Simulation summary

PBE predicts that FeNi2TeO6 in R3 (+2% biaxial strain in (0001), no Poisson relaxation) (remark: not the ground state) has an average nearest-neighbor distance of 2.044 Å, a minimum first-shell coordination distance d_min of Fe of 2.014 Å and a distance from Fe to its farthest first-shell neighbor of 2.228 Å.
As measured, SrRuO3 (Pnma) has an ordered moment of 1.4 μB (for Ru, neutron powder diffraction). r²SCAN gives cubic SrRuO3 in Pm-3m an electronic DOS in a window of about ±0.2 eV centered on the Fermi energy of 0.238 states/eV per atom, a spin polarization near EF of -60.88 % and a largest atomic spin magnetic moment of 1.603 μB.
SevenNet-l3i5 (machine-learned potential) gives HfVCN in P3m1 a softest optical mode frequency at q = 0 (negative if unstable) of 180.5 cm⁻¹.
PET-OMAD-S (machine-learned potential) gives In3As2Sb in Cm (Cm order with 50% unlike pairs) a Debye temperature ΘD from the average sound velocity of 214.1 K.